DFT results

| compound | space group | system | theory | result | experimental value |
|---|---|---|---|---|---|
| lithium borocarbide | P63/mmc | - | QSGW with the vertex | QP energy gap at the vertex-corrected QSGW level 1.87 eV; minimum vertical gap E_g,dir at the vertex-corrected QSGW level 2.19 eV | - |
| CaP2Pd3 | C2/m | - | DFT-r2SCAN | mass density 7.02 g/cm3; E_hull (compound itself excluded from the hull) 31 meV atom⁻¹; cohesive energy 4.36 eV per atom; DOS(E_F) 0.45 per eV per atom | - |
| AlAsCdSe | R3m | - | DFT-HSE06 | calculated minimum direct energy gap 1.95 eV | - |
| Ti6ZnSn | Pm-3 | - | DFT-r2SCAN | bulk modulus 112 GPa | - |
| Ge2MnRh4 | R-3m | - | DFT-r2SCAN | FM stabilisation energy with both spin configurations on a common structure -35.8 meV per magnetic atom; change in the magnetic energy difference (antiparallel minus parallel) per 1% volume increase 0.32 meV per magnetic atom; FM/AFM ratio of local magnetic moment magnitudes 0.97; excess volume ΔV/V of the FM configuration over the antiparallel configuration 0.03 % | - |
| Ca3Ru2O7 | Cmc21 | j: 0.31, double counting: following, bands: r2scan, kelvin: 600 | r2SCAN+DMFT at 600 K with J = 0.31 eV, paramagnetic | charge gap of the paramagnetic DMFT solution 0.0 eV; largest long-lived local moment along one axis in paramagnetic DMFT 0.89 μB; largest instantaneous local magnetic moment along one axis from DMFT 1.66 μB | - |
| Mn4Sc4Si7 | I4/mmm | no spin | DFT-r2SCAN | mean atomic volume 14.2 Å3/atom | - |
| OTiZr3 | Pm-3m | - | DFT-r2SCAN | mass density 6.25 g/cm3; E_hull (compound itself excluded from the hull) 77 meV atom⁻¹; cohesive energy 6.08 eV per atom; DOS(E_F) 0.80 per eV per atom | - |
| calcium sulfate | I41/a | - | DFT-r2SCAN | calculated minimum direct energy gap 6.89 eV | - |
| AlGaO3 | R32 | - | G0W0 with the Bethe-Salpeter equation (from r2SCAN) | lowest direct exciton energy (G0W0+BSE) 6.85 eV; calculated E_b of the optical-gap exciton 0.37 eV | - |
| Ag2MoO4 | Fd-3m | - | DFT-HSE06 | calculated bandgap energy 3.60 eV | optical gap = 3.38 eV (the highest of five samples, the lowest being 3.30 eV, at an unstated temperature, by diffuse reflectance, on a powder) |
| Hf3SnO8 | P2 | - | G0W0 from r2SCAN, before the exciton | calculated G0W0 band gap without excitonic effects 6.07 eV | - |
| Mn3Al5 | I4/mmm | (112) surface | DFT-r2SCAN | surface energy σ 1.52 J/m² | - |
| aluminate sodalite Al6Ca4O12Te | - | - | diffusion Monte Carlo on cohesion (with LDA's fixed nodes, against r2SCAN) | DMC correction to the cohesive energy -0.05 eV per atom | - |
| silicon phosphide | C2/m | - | DFT-HSE06 | calculated bandgap energy 1.62 eV | SiP (Cmc21): band gap = 1.71 eV |
| Bi13O20 | I23 | - | DFT-HSE06 | E_form -1.06 eV per atom | - |